{"formula": "HfTaNb2N4", "sg": "P4mm", "xc": "PBEsol", "remark": "without LO-TO splitting", "highest zone-center phonon frequency [cm-1]": 589}
{"formula": "Pd2Cl5F3", "sg": "Cm", "case": "-2.4% biaxial strain in the (001) plane", "xc": "CHGNet 0.3.0 (machine-learned potential)", "remark": "without LO-TO splitting", "highest zone-center phonon frequency [cm-1]": 493}
{"formula": "HgZnTe2", "sg": "I-42d", "xc": "PET-OMAD-S (machine-learned potential)", "remark": "without LO-TO splitting", "highest zone-center phonon frequency [cm-1]": 183}
{"formula": "PCl2Br", "sg": "P1", "case": "on the lattice of AsCl2Br", "xc": "HSE06+D3(BJ)", "remark": "without LO-TO splitting", "highest zone-center phonon frequency [cm-1]": 482}
{"formula": "In3GaAs4", "sg": "P-4m2", "case": "+0.75% biaxial strain in the (110) plane", "xc": "PBEsol", "remark": "without LO-TO splitting", "highest zone-center phonon frequency [cm-1]": 240}
{"formula": "F", "sg": "Fmmm", "case": "at 3 GPa", "xc": "HSE06+D3", "remark": "without LO-TO splitting", "highest zone-center phonon frequency [cm-1]": 1107}
{"formula": "Ga3BN3P", "sg": "P3m1", "xc": "PBEsol", "remark": "without LO-TO splitting", "highest zone-center phonon frequency [cm-1]": 906}
{"formula": "CrB-type ScSi", "sg": "Cmcm", "xc": "PBEsol", "remark": "without LO-TO splitting", "highest zone-center phonon frequency [cm-1]": 399}
{"formula": "In2Si2O7", "sg": "C2/m", "xc": "SOGGA", "remark": "without LO-TO splitting", "highest zone-center phonon frequency [cm-1]": 1132, "lab value": "highest zone-centre phonon = 1175 cm⁻¹ (infrared spectroscopy)"}
{"formula": "pyrite-type PtSb2", "sg": "Pa-3", "case": "-2.25% biaxial strain in the (001) plane", "xc": "PBEsol", "remark": "without LO-TO splitting", "highest zone-center phonon frequency [cm-1]": 207, "lab value": "unstrained PtSb2 (Pa-3): highest zone-centre phonon = 202 cm⁻¹ (single crystal, 295 K, far-infrared reflectivity)"}
{"formula": "ZnSc2GeN4", "sg": "Pm", "xc": "PBEsol", "remark": "without LO-TO splitting", "highest zone-center phonon frequency [cm-1]": 708}
{"formula": "SrV2O6", "sg": "C2/m", "case": "+2.4% biaxial strain in the (010) plane, other dimensions held", "xc": "r2SCAN+D3(BJ)", "remark": "without LO-TO splitting", "highest zone-center phonon frequency [cm-1]": 940}